formula & space group & system & theory & remark & V/N [Å^3/atom] & expt. \\
\hline
SrLa3Zn2 & P4/mmm & - & PET-OMAD-S (machine-learned potential) & - & 30.8 & - \\
tetragonal Cs2GeF4Br2 & I4/mmm & - & LDA & - & 25.6 & - \\
fluorite-type In2Au & - & - & HISS & - & 23.4 & volume = 22.91 Å³/atom (diffraction) \\
C15 TaV2 & Fd-3m & +0.8% biaxial strain in the (111) plane & HISS & - & 14.6 & unstrained TaV2 (Fd-3m): volume = 15.29 Å³/atom (diffraction) \\
orthorhombic B5N3PAs & Imm2 & - & r²SCAN0 & - & 8.2 & - \\
monoclinic PbCuSr2Te4 & P2/m & - & PBEsol & - & 32.1 & - \\
cubic ZnMgGe & F-43m & - & PET-OMAD-S (machine-learned potential) & - & 18.4 & - \\
HfTiSe4 & P2/m & -2% biaxial strain in the (100) plane & HSE06+D3(BJ) & - & 21.3 & - \\
tetragonal KCsH2I4 & I422 & - & CHGNet 0.3.0 (machine-learned potential) & - & 39.9 & - \\
monoclinic ordered HfS1.5Se0.5 & Pm & - & rVV10 & - & 23.6 & - \\
CaAlSi & I41md & - & vdW-DF-cx & - & 21.7 & - \\
trigonal Fe3LaSr2O9 & P-3m1 & - & r2SCAN & - & 11.4 & - \\
ReB3 & R-3m & - & SevenNet-0 (machine-learned potential) & doubtful: it relaxed to a cell whose proportions differ from the given one's by over 8% & 9.8 & - \\
orthorhombic AuAsS & Pnma & - & PBEsol & - & 22.3 & - \\
orthorhombic Pt2CdZnMg2O8 & Imm2 & - & SevenNet-l3i5 (machine-learned potential) & - & 12.1 & - \\
rhombohedral GeSi6C & R3m & under uniaxial strain of +0.8% in the [1-100] direction & r2SCAN & - & 18.2 & - \\
orthorhombic Pd4Sr4SbAs3 & Imm2 & - & PBEsol & - & 24.0 & - \\
cubic InAuHf & F-43m & - & r2SCAN & - & 22.1 & - \\
Mn8CN & Fm-3m & - & HSE06 & - & 14.1 & - \\
TiSnPtS6 & R3 & at 4 GPa & r²SCAN+D3(BJ) & - & 18.9 & - \\
Ba2HfS2Se2 & I4/mmm & +2.4% biaxial strain in the (001) plane & r2SCAN & - & 29.9 & - \\
cubic RhV2 & Fd-3m & - & PBEsol & - & 12.9 & - \\
orthorhombic GaMn2Y2 & Cmmm & - & HSEsol & - & 18.8 & - \\
AgNCO & Cmcm & +2% biaxial strain in the (100) plane & LDA & doubtful: it relaxed to a cell whose proportions differ from the given one's by over 8% & 13.0 & - \\